Crystal; Space group; System; Functional; Remark; Result; experiment
HfSiC2; P-4m2; P substituting for Si, 1 in 8; HSE06; -; computed gap between filled and empty levels 0.000 eV; -
Ru3PtNi3Ge4; #156; V_Ni⁰ (site 3 of 3), supercell size: 33 atoms; PBEsol; -; density of states within about 0.4 eV of the Fermi level 0.745 states/eV per atom; -
Ca2CdI6; #12; V_Ca⁰, supercell size: 27 atoms; LDA; -; "net spin moment of the cell 2 μB; largest spin moment on one atom 0.402 μB"; -
fergusonite LaNbO4; -; -; HSE06; -; "computed widest gap near the Fermi level 5.463 eV; computed gap between filled and empty levels 5.463 eV"; band gap = 4.35 eV (monoclinic fergusonite, powder, UV-vis diffuse reflectance)
Rh2NiInC; #123; -; HSE03; -; computed band gap 0.00 eV; -
Sc3RuCoAlGa3; #174; -; MACE-MPA-0 (machine-learned potential); -; "shear modulus (Hill average) 58.82 GPa; Young's modulus (Hill average) 149.0 GPa; elastic constant C11 194.9 GPa; elastic constant C12 68.26 GPa; elastic constant C13 74.80 GPa; elastic constant C33 141.4 GPa"; -
Pd2In3; -; (100)-oriented slab, ~11 Å thick; r2SCAN; -; work function 4.49 eV; -
LaHfGe3; P63/mmc; (11-20) surface, 6.4 Å film; r2SCAN; -; "mean distance to the nearest neighbour 2.669 Å; distance between the film's outermost nuclei 5.840 Å; shortest distance between two atoms 2.513 Å"; -
ordered MoVS2.5Se1.5; #1; Sc_Mo (next to 3 S and 3 Se), substitution level 1/4; r2SCAN+D3(BJ)-ATM; -; "spin polarisation near the Fermi level 3.94 %; net spin moment of the cell 4.102 μB; largest spin moment on one atom 0.883 μB"; -
(10-10) Cs2BiF6 surface; #164; film thickness 5.6 Å; r2SCAN; -; surface energy 0.19 J/m2; -
ZrSnS2Se2; #12; -; HSE06+D3(BJ); -; "computed widest gap near the Fermi level 0.438 eV; computed gap between filled and empty levels 0.438 eV"; -
HgZn2SeTe2; #156; -; HISS; -; "computed widest gap near the Fermi level 0.782 eV; computed gap between filled and empty levels 0.782 eV"; -
RhCo6Pt; #123; -; r2SCAN; -; "density of states within about 0.4 eV of the Fermi level 0.765 states/eV per atom; spin polarisation near the Fermi level -66.61 %; largest spin moment on one atom 2.111 μB"; -
Na2LaYSe4; #10; La_i⁰, supercell size: 32 atoms; r2SCAN+D3(BJ)-ATM; doubtful: the moment doesn't fit the electron count, so bands are partly filled on this k-mesh; "net spin moment of the cell 0.642 μB; largest spin moment on one atom 0.059 μB"; -
Y6GaBi2; #157; -; r2SCAN; -; density of states within about 0.4 eV of the Fermi level 1.246 states/eV per atom; -
Cu7Al3; C2/m; (110) surface, 14.3 Å film; r2SCAN; doubtful: the cells may differ in a second way, such as a distortion that only some of them made, so their differences needn't come from the stated change; work function 4.63 eV; -
Ti4C2O; C2/m; -; r2SCAN; -; density of states within about 0.2 eV of the Fermi level 0.387 states/eV per atom; -
RbHgF2Br; #11; -; PET-MAD-S 1.6 (machine-learned potential); -; energy of formation -1.87 eV/atom; -
BaAu6Si8; R-3; -; r2SCAN+SOC; -; density of states within about 0.4 eV of the Fermi level 0.337 states/eV per atom; -
NbWTe4; P-3m1; neutral Te vacancy (site 4 of 4), 48-atom cell; HSE06; doubtful: the cells may differ in a second way, such as a distortion that only some of them made, so their differences needn't come from the stated change; density of states within about 0.4 eV of the Fermi level 0.237 states/eV per atom; -
Sc2RuNi; #225; Mg_Sc, substitution level 1/16; r2SCAN; -; density of states within about 0.4 eV of the Fermi level 0.404 states/eV per atom; -
PdAg3; #59; -; r2SCAN; -; density of states within about 0.4 eV of the Fermi level 0.254 states/eV per atom; -
ordered PbS0.4Se0.2Te0.4; #5; Br_S (site 1 of 2), substitution level 1/6; HSE06; doubtful: it includes the strain energy of another functional's geometry; substitution energy 0.02 eV; -
Pd12In3Sb; #123; V_Pd⁰ (site 1 of 5), supercell size: 32 atoms; PBEsol; -; density of states within about 0.4 eV of the Fermi level 0.626 states/eV per atom; -
ordered Ge0.6Si0.4; #15; In_Ge (site 1 of 3), substitution level 1/18; LDA; doubtful: it includes the strain energy of another functional's geometry; substitution energy 0.93 eV; -
Pd4Al; #198; Ni_Pd (site 1 of 2), x_Ni = 6.25%; HSE12; -; density of states within about 0.4 eV of the Fermi level 0.300 states/eV per atom; -
SrAg2GaGe; #107; -; r2SCAN; -; density of states within about 0.4 eV of the Fermi level 0.379 states/eV per atom; -
YPd3Au4; Immm; (100) surface, 9.9 Å film; r2SCAN+SOC; -; density of states within about 0.2 eV of the Fermi level 0.357 states/eV per atom; -
Pt4Ni; I4/m; (110) surface, 4.3 Å film; PET-OMat-S (machine-learned potential); -; surface energy 2.14 J/m2; -
(010) Rb2Pd3S4 surface; #70; film thickness 5.4 Å; HSE06; -; ionization energy 3.86 eV; -
NiHfAs2; -; (001)-oriented slab, ~13 Å thick, indexed on the ordered crystal's axes, outermost As replaced by P; LDA; -; work function 4.57 eV; -
TaNbPt4Al10; Cmmm; -; HSE06; -; "transverse speed of sound in a polycrystal 2.771 km/s; elastic Debye temperature 371.5 K"; -